Simulation summary

Sc3AlN4 [P-6m2] / HSE06 / theoretical band gap 2.22 eV
YScAlN3 [P3m1], -2.4% uniaxial strain along [1-100] / WC / theoretical band gap 0.17 eV
Ti5Mo2C3N4 [Cm], +3% biaxial strain in the (001) plane / LDA / theoretical band gap 0.00 eV
tetragonal MgAl2S2Se2 [I41md, No. 109], +3.6% (001) biaxial strain / PBE0 / theoretical band gap 2.96 eV
SnSi4C5 [P3m1], +3.38% shear strain between [1-100] and [11-20] / GFN1-xTB (tight binding) / theoretical band gap 1.86 eV
monoclinic Zn2InAl3O8 [Cm, No. 8] / HSE06@PBE / theoretical band gap 3.91 eV
HfSn3O8 [P-4m2] / PBEsol / theoretical band gap 1.13 eV
ScYAl2O6 [Imm2] / PBEsol / theoretical band gap 3.87 eV
tetragonal BeZnSnGeP4 [I-4, No. 82] / HSE06@PBE / theoretical band gap 1.77 eV
cubic zirconium silicate [F-43m, No. 216], -1.5% (110) biaxial strain / B3LYP / theoretical band gap 6.64 eV [experiment: unstrained ZrSiO4 (I41/amd): band gap 7.1 eV (estimate from synchrotron-excited luminescence spectra)]
tetragonal YPt2InP [P4/nmm, No. 129], at 10 GPa / PBE / theoretical band gap 0.00 eV
RuCo [R-3m], +1.12% shear strain between [11-20] and [0001] / PBEsol (remark: not the ground state) / theoretical band gap 0.00 eV
TaRuSb [F-43m] / GW (G0W0@PBE) / theoretical band gap 0.78 eV
monoclinic AuGaBr4 [C2/m, No. 12], keeping the AuInBr4 lattice / LDA / theoretical band gap 0.22 eV
trigonal In3GaTeSe3 [P3m1, No. 156] / TASK / theoretical band gap 1.28 eV
2H-WSSe, at 1 GPa / r2SCAN+D3(BJ) / theoretical band gap 0.98 eV [experiment: WSSe (P3m1): optical gap 1.89 eV (film, 1 layer, 4 K, reflectance contrast and photoluminescence)]
trigonal Mg3CdZn2Se6 [P3m1, No. 156] / revPBE / theoretical band gap 1.34 eV
rhombohedral LiBi6Se8 [R-3, No. 148] / r2SCAN / theoretical band gap 0.00 eV
Hf3TiO8 [I-42m], at 16 GPa / HSE06 / theoretical band gap 5.12 eV
Ca2H3NO6 [P-62m] / HSE06 / theoretical band gap 4.69 eV
trigonal TiSiC2 [P3m1, No. 156] / SCAN / theoretical band gap 1.39 eV
Ag2V3S6Te [P-62m], +2.4% uniaxial strain along [1-100], other dimensions held / PBEsol / theoretical band gap 0.00 eV
trigonal GaAl2Br9 [P-3m1, No. 164] / LDA / theoretical band gap 0.00 eV
NaCl-type potassium iodide, at 4 GPa / GW (G0W0@PBE) / theoretical band gap 6.39 eV [experiment: KI (Fm-3m) at ambient pressure: band gap 6.3 eV (direct)]